First-principles data

| Crystal | Space group | System | Theory | Remark | Result | expt. |
|---|---|---|---|---|---|---|
| Au₁₅AgSn₄ | P4/mmm, No. 123 | in the Pd₁₅AgSn₄ lattice | DFT-LDA | - | near-Fermi-level density of states (DOS, window half-width ≈ 0.4 eV) 0.301 states/eV per atom | - |
| Ti6N6TeS2 | P-31m | - | HSE | - | near-Fermi-level density of states (DOS, window half-width ≈ 0.4 eV) 0.064 states/eV per atom; G_VRH 82.77 GPa; Hill Young's modulus E_H 214.1 GPa; c11 281.1 GPa; c12 139.0 GPa; c13 107.9 GPa | - |
| Pb3MgHg2Te6 | Cmmm | - | r²SCAN | - | near-Fermi-level density of states (DOS, window half-width ≈ 0.4 eV) 0.273 states/eV per atom | - |
| In₂Sb₂B₃N₇ | Imm2, No. 44 | - | BEEF-vdW | - | near-Fermi-level density of states (DOS, window half-width ≈ 0.4 eV) 0.148 states/eV per atom | - |
| Hf3O | R32 | - | TASK | - | near-Fermi-level density of states (DOS, window half-width ≈ 0.4 eV) 0.378 states/eV per atom | - |
| WAlO₄ | Immm, No. 71 | - | r²SCAN | - | near-Fermi-level density of states (DOS, window half-width ≈ 0.4 eV) 0.204 states/eV per atom; ΔE relative to the Cmmm configuration 98.61 meV/atom | - |
| V₂MoSe₆ | P1̄, No. 2 | - | r²SCAN | - | near-Fermi-level density of states (DOS, window half-width ≈ 0.4 eV) 0.466 states/eV per atom | - |
| Hf₃ZrC₂S₂ | P3̄m1, No. 164 | - | r²SCAN | - | near-Fermi-level density of states (DOS, window half-width ≈ 0.4 eV) 0.201 states/eV per atom; ΔE relative to the P3m1 configuration -0.034 meV/atom | - |
| Pd3Bi2Se2 | C2/m | - | vdW-DF | - | near-Fermi-level density of states (DOS, window half-width ≈ 0.4 eV) 0.383 states/eV per atom | - |
| Mo₆MnFeAl₄C₄ | Cm, No. 8 | - | HISS | - | near-Fermi-level density of states (DOS, window half-width ≈ 0.4 eV) 0.316 states/eV per atom; spin polarization near E_F 0.43 %; highest spin magnetic moment among all atomic sites 3.097 μ_B | - |
| SnGe12C3 | Pm | - | DFT-LDA | - | near-Fermi-level density of states (DOS, window half-width ≈ 0.4 eV) 0.132 states/eV per atom | - |
| NiPdIn₂ | Pmm2, No. 25 | biaxially strained by +0.5% in the (001) plane | r²SCAN | - | near-Fermi-level density of states (DOS, window half-width ≈ 0.4 eV) 0.397 states/eV per atom; E(ε) − E(0) 0.527 meV/atom; mean biaxial stress (tension positive) 0.921 GPa | - |
| Bi3RuFe2O9 | C2/m | - | BEEF-vdW | - | near-Fermi-level density of states (DOS, window half-width ≈ 0.4 eV) 0.607 states/eV per atom; spin polarization near E_F -33.43 %; highest spin magnetic moment among all atomic sites 3.443 μ_B | - |
| hexagonal Mn₅Ge₃ | - | - | r²SCAN | - | near-Fermi-level density of states (DOS, window half-width ≈ 0.4 eV) 0.411 states/eV per atom; spin polarization near E_F -22.04 %; highest spin magnetic moment among all atomic sites 3.377 μ_B | ordered moment 2.6 μB (hexagonal D8_8 Mn5Si3-type, for Mn, magnetometry) |
| Mg₄Nb₄FeRu₃Ni₄ | P4̄3m, No. 215 | - | rev-vdW-DF2 | - | near-Fermi-level density of states (DOS, window half-width ≈ 0.4 eV) 0.789 states/eV per atom | - |
| MnFe₂Pt₉ | P4/mmm, No. 123 | - | r²SCAN | not the ground state | near-Fermi-level density of states (DOS, window half-width ≈ 0.4 eV) 0.675 states/eV per atom; spin polarization near E_F -11.02 %; G_VRH 92.57 GPa; Hill Young's modulus E_H 246.1 GPa; c11 325.9 GPa; c12 199.6 GPa | - |
| Ba₃NbFe₂S₉ | P3̄m1, No. 164 | - | GGA-PBEsol | - | near-Fermi-level density of states (DOS, window half-width ≈ 0.4 eV) 0.557 states/eV per atom; spin polarization near E_F -31.59 %; highest spin magnetic moment among all atomic sites 2.651 μ_B | - |
| Ag₃Mn₃VS₈ | R3̄m, No. 166 | - | GGA-PBEsol | - | near-Fermi-level density of states (DOS, window half-width ≈ 0.4 eV) 0.555 states/eV per atom; spin polarization near E_F 17.59 %; G_VRH 13.98 GPa; Hill Young's modulus E_H 38.95 GPa; c11 94.99 GPa; c12 19.20 GPa | - |
| In₃B₃N₄Sb₂ | Amm2, No. 38 | - | rev-vdW-DF2 | - | near-Fermi-level density of states (DOS, window half-width ≈ 0.4 eV) 0.194 states/eV per atom | - |
| Au₄Ga₄Se₇Te | P3m1, No. 156 | - | rev-vdW-DF2 | - | near-Fermi-level density of states (DOS, window half-width ≈ 0.4 eV) 0.529 states/eV per atom | - |
| HfZrTi₂Pd₄Cu₄In₄ | I4̄2m, No. 121 | - | GGA-PBEsol | - | near-Fermi-level density of states (DOS, window half-width ≈ 0.4 eV) 0.460 states/eV per atom | - |
| Au₃InSb₂ | Cmcm, No. 63 | -1% uniaxial deformation along [100] | N12 | - | near-Fermi-level density of states (DOS, window half-width ≈ 0.4 eV) 0.375 states/eV per atom | - |
| TaMn₂S₆ | C2/m, No. 12 | ferromagnetic (010) planes stacked antiferromagnetically | vdW-DF-cx | doubtful: the result may owe much to the strain of another method's geometry | near-Fermi-level density of states (DOS, window half-width ≈ 0.4 eV) 0.509 states/eV per atom | - |
| Hg₈Cd₂SeS₅Te₄ | Cm, No. 8 | in the Pb₈Cd₂SeS₅Te₄ lattice | GGA-PBEsol | - | near-Fermi-level density of states (DOS, window half-width ≈ 0.4 eV) 0.250 states/eV per atom | - |